Computed values

rhombohedral Li3Y2AsP2 [R-3m] was studied in HSE06 hybrid DFT, where its computed minimum direct band gap equals 1.31 eV.

tetragonal K4PtAu2 [I-42d] was studied in HSE06 hybrid DFT, where its computed minimum direct band gap equals 2.10 eV.

tetragonal CsThTa2N5 [P4/mmm] was studied in HSE06 hybrid DFT, where its computed minimum direct band gap equals 0.72 eV.

Within HSE06 hybrid DFT, monoclinic Li2Hg3S4 [Cm] is found to have a computed minimum direct band gap of 1.84 eV.

inverse spinel MgIn2S4 [Imma] was studied in HSE06 hybrid DFT, where its computed minimum direct band gap equals 2.04 eV.

Within HSE06 hybrid DFT, orthorhombic Rb2BeF4 [Fddd] is found to have a computed minimum direct band gap of 8.55 eV.

OsAsTe [P21] was studied in HSE06 hybrid DFT, where its computed minimum direct band gap equals 1.95 eV.

tetragonal CsCo2F7 [P4/mmm] was studied in r2SCAN+U, where its computed minimum direct band gap equals 2.49 eV.

Within HSE06 hybrid DFT, trigonal Sr3TeS2 [P-3m1] is found to have a computed minimum direct band gap of 2.88 eV.

tetragonal B2AsP [I-42d] was studied in HSE06 hybrid DFT, where its computed minimum direct band gap equals 2.05 eV, its ρ equals 4.23 g/cm³ and its decomposition energy ΔEd (compound minus competing phases) equals 16 meV/atom.

Within HSE06 hybrid DFT, TaI4Br [C2/c] is found to have a computed minimum direct band gap of 1.99 eV.

triclinic Na2NiFeO4 [P-1] was studied in r2SCAN meta-GGA, where its computed minimum direct band gap equals 0.63 eV.

Within r2SCAN+D4, WO3 [Pna21] is found to have a computed minimum direct band gap of 2.36 eV. As measured, WO3 (P21/c) has a smallest direct gap of 3.5 eV (direct optical gap, photoelectrochemical).

Within HSE06 hybrid DFT, CuN3 [I41/amd] is found to have a computed minimum direct band gap of 2.35 eV. Measurements on CuN3 (I41/a) find a band gap of 4.17 eV.

spinel HgCr2O4 was studied in HSE06 hybrid DFT, where its computed minimum direct band gap equals 3.13 eV and its ρ equals 7.52 g/cm³. Experimentally, it has a density of 7540 kg/m³ (cubic F).

Within HSE06+D3, hexagonal Li2NbSe2Br [P-6m2] is found to have a computed minimum direct band gap of 1.66 eV and a ρ of 5.60 g/cm³.

Within r2SCAN+D4, Bi(HSeO3)(SeO3) [Cmc21] is found to have a computed minimum direct band gap of 4.36 eV.

Within HSEsol, orthorhombic CsAlTeS [Ima2] is found to have a computed minimum direct band gap of 3.62 eV, a ρ of 4.13 g/cm³ and a decomposition energy ΔEd (compound minus competing phases) of 114 meV/atom.

trigonal TlPrHg2Te4 [P-3m1] was studied in r2SCAN+rVV10 (remark: 4f levels left out), where its computed minimum direct band gap equals 0.48 eV.

rhombohedral LiLuTeSe [R3m] was studied in HSE06 hybrid DFT, where its computed minimum direct band gap equals 3.13 eV, its ρ equals 6.47 g/cm³ and its decomposition energy ΔEd (compound minus competing phases) equals 18 meV/atom.

Li2CO3 [P42mc] was studied in HSE06 hybrid DFT, where its computed minimum direct band gap equals 6.93 eV. In experiments on Li2CO3 (C2/c), the optical gap is 7.5 eV (roughly, between 7.1 and 7.6 eV by the onset's assumed shape, at 295 K, by reflection electron energy loss spectroscopy).

monoclinic Cs9GdTe6 [Cm] was studied in GGA-PBE, where its computed minimum direct band gap equals 1.13 eV.

Within r2SCAN+rVV10, VTcCl6 [P31m] is found to have a computed minimum direct band gap of 0.85 eV.

orthorhombic RuCl2F2 [Pbam] was studied in r2SCAN+rVV10, where its computed minimum direct band gap equals 1.39 eV.

monoclinic TaSCl2 [C2/m] was studied in HSE06 hybrid DFT, where its computed minimum direct band gap equals 0.48 eV.

Within HSE06 hybrid DFT, tetragonal LiClO4 [I4_1/amd] is found to have a computed minimum direct band gap of 7.71 eV.

triclinic Hf(TeO3)F2 [P-1] was studied in HSE06 hybrid DFT, where its computed minimum direct band gap equals 5.50 eV.

rhombohedral Cu3VTeS3 [R3m] was studied in HSE06 hybrid DFT, where its computed minimum direct band gap equals 2.02 eV.

orthorhombic Tl2Au4S3 [Pmmn] was studied in HSE06 hybrid DFT, where its computed minimum direct band gap equals 1.68 eV.

hexagonal Zn2SeS [P6_3mc] was studied in HSE06 hybrid DFT, where its computed minimum direct band gap equals 2.63 eV.

monoclinic Ca2MnTeO6 [P2_1/c] was studied in HSE06 hybrid DFT, where its computed minimum direct band gap equals 3.18 eV, its ρ equals 4.90 g/cm³ and its decomposition energy ΔEd (compound minus competing phases) equals 13 meV/atom.

Within r2SCAN meta-GGA, monoclinic Sr2NbN3 [C2/c] is found to have a computed minimum direct band gap of 2.77 eV.